Within PBE, a thin (10-10)-oriented layer of O1 Zn1 (approximately 11 Å thick, with Cd on the outermost Zn sites) is found to have a calculated smallest direct gap of 0.435 eV.
The (11-20) surface of MgCdZn2O4 (P3m1) (8.4 Å film) was studied in HSE06, where its calculated smallest direct gap equals 2.722 eV.
Within PBEsol, a C3 Ca1 Cd2 N6(010) slab (C2/m) (film thickness 5.3 Å) is found to have a calculated smallest direct gap of 2.613 eV.
a wurtzite GaAs(10-10) slab (P6<sub>3</sub>mc) (film thickness 6.9 Å) was studied in HSE06@PBE, where its calculated smallest direct gap equals 1.830 eV. As measured, bulk GaAs (F-43m) has a band gap of 1.4 eV (300 K).
Within LDA, the (100) surface of SnSi5 (I-4m2) (5.9 Å film, hydrogen-capped) is found to have a calculated smallest direct gap of 0.993 eV.
Within PBE+D3, the (11-20) surface of AlH3 (R-3c) (4.5 Å film) is found to have a calculated smallest direct gap of 3.086 eV. As measured, bulk AlH3 (R-3c) has an optical gap of 3.72 eV (powder, UV-vis diffuse reflectance absorption edge).
The (11-20) surface of CuPt-ordered GaAlAs2 (R3m) (16.0 Å film) was studied in PBEsol, where its calculated smallest direct gap equals 1.143 eV.
Hf1 S2 Se2 Sn1 (Pm) was studied in HSE06 (remark: doubtful: the gap is so narrow that the bands may be crossed or inverted), where its calculated smallest direct gap equals 1.118 eV.
Within PBE, an ordered PbS<sub>0.5</sub>Se<sub>0.5</sub>(11-20) slab (R-3m) (film thickness 4.2 Å) is found to have a calculated smallest direct gap of 1.829 eV. Experimentally, bulk PbS0.5Se0.5 (alloy, Fm-3m) has a band gap of 0.33 eV (300 K).
InGaSe2 (Cm) was studied in PBE0@PBE, where its calculated smallest direct gap equals 1.715 eV.
Ge1 Te4 Zr1 (Cmc2<sub>1</sub>) was studied in PBE0@PBE, where its calculated smallest direct gap equals 1.608 eV.
a C1 Na1(110) slab (I4<sub>1</sub>/acd) (film thickness 4.8 Å) was studied in PBE+D4, where its calculated smallest direct gap equals 3.753 eV.